| crystal | symmetry | case | functional | remark | result | measured |
|---|---|---|---|---|---|---|
| MnPtSb | I-4m2 | - | DFT (r2SCAN) | not the ground state | electronic DOS in a window of about ±0.4 eV centered on the Fermi energy 0.386 states/eV per atom; maximum local spin moment 4.160 μB | MnPtSb (F-43m): ordered moment 4.02 μB (for Mn, XMCD sum rules) |
| RuCo2NiSi8 | R3m | - | DFT (PBE) | - | electronic DOS in a window of about ±0.4 eV centered on the Fermi energy 0.329 states/eV per atom | - |
| CuFe2Se4 | Fd-3m | - | DFT (PBEsol) | - | electronic DOS in a window of about ±0.4 eV centered on the Fermi energy 0.910 states/eV per atom; spin polarisation in the vicinity of the Fermi level -37.98 %; maximum local spin moment 0.536 μB | - |
| AuLiSb | F-43m | - | DFT (PBEsol) | - | electronic DOS in a window of about ±0.4 eV centered on the Fermi energy 0.389 states/eV per atom | - |
| Ca4SbNbS8 | C2/m | - | DFT (r2SCAN) | doubtful: the average over energy may be far from the value at the Fermi level itself, and can even change the other way | electronic DOS in a window of about ±0.4 eV centered on the Fermi energy 0.182 states/eV per atom | - |
| GaAl2As3 | Cmcm | at 2 GPa | DFT (PBE) | - | electronic DOS in a window of about ±0.4 eV centered on the Fermi energy 0.374 states/eV per atom | - |
| W2VNbS4Se4 | P-6m2 | - | DFT (PBE) | - | electronic DOS in a window of about ±0.4 eV centered on the Fermi energy 0.391 states/eV per atom; spin polarisation in the vicinity of the Fermi level -16.37 %; maximum local spin moment 0.977 μB | - |
| SnWS4 | P2/m | - | DFT (PBE) | - | electronic DOS in a window of about ±0.4 eV centered on the Fermi energy 0.348 states/eV per atom | - |